Simulation summary

crystal & symmetry & system & method & remark & result & experiment \\
\hline
Cs$_2$NiBr$_5$ & I4mm & - & hybrid DFT (HSE06) & - & hole mass (harmonic mean over directions) 1.398 m_e; largest spin moment on one atom 1.133 μB & - \\
ordered Zn$_{0.75}$Cd$_{0.25}$O & Pm$\bar{3}$m & - & vdW-DF3-opt2 & - & density of states within about 0.4 eV of the Fermi level 0.075 states/eV per atom; shear modulus (Hill average) 57.95 GPa; Young's modulus (Hill average) 155.6 GPa; highest zone-centre vibration of the computed cell 526.4 cm⁻¹; Poisson's ratio (Hill average) 0.342; longitudinal speed of sound in a polycrystal 5.838 km/s & - \\
Sn$_3$TeSe$_5$ & R3 & (0001) in-plane biaxial strain of +1.5% & r2SCAN+rVV10 & without LO-TO splitting & highest zone-center phonon frequency 233 cm⁻¹ & - \\
NaCu4P3 & R-3m & - & MACE-MPA-0 (machine-learned potential) & - & volume 16.6 Å³ per atom & - \\
ScGaAlN$_3$ & I4mm & - & PET-MAD-S 1.6+D3(BJ) (machine-learned potential) & - & volume 9.6 Å³ per atom & - \\
CdZn$_2$S$_3$ & P31m & - & Stillinger-Weber (force field) & - & volume 21.4 Å³ per atom & - \\
HfZr2O & Cmmm & - & DFT (r2SCAN) & - & computed band gap 0.00 eV & - \\
CuAlO2 & Pna21 & - & PBEsol+D3(BJ) & - & volume 10.6 Å³ per atom & CuAlO2 (R-3m): volume = 10.04 Å³/atom (diffraction) \\
Sr$_2$Ca$_2$Mg$_2$P$_2$BiSb & Cm & - & DFT (r2SCAN) & doubtful & static dielectric constant 14.9 & - \\
BaTiF6 & Cmme & - & r2SCAN+D3(BJ) & doubtful & mean electron effective mass 7.39 electron masses & - \\
antiperovskite Mg$_3$NAs & Pm$\bar{3}$m & pressure: 10 GPa & MS-B86bl & - & volume 13.9 Å³ per atom & - \\
CoNiAg$_4$ & P4/mmm & - & r2SCAN+rVV10 & - & net magnetic moment 0.36 μB per atom & - \\
Hg$_2$Zn$_4$S$_3$Se$_3$ & P3m1 & +2% [0001] uniaxial strain, lateral dimensions fixed & DFT-PBEsol & - & computed band gap 0.38 eV & - \\
PtCd2In & P4/mmm & - & hybrid DFT (HSE06) & doubtful: it includes the strain energy of another functional's geometry & formation energy -0.23 eV per atom & - \\
NaLi$_2$ScP$_2$ & P$\bar{3}$m1 & - & hybrid DFT (HSE06) & - & computed band gap 0.94 eV & - \\
AlB$_3$N$_4$ & P$\bar{4}$3m & pressure: 4 GPa & DFT-PBEsol & - & volume 6.9 Å³ per atom & - \\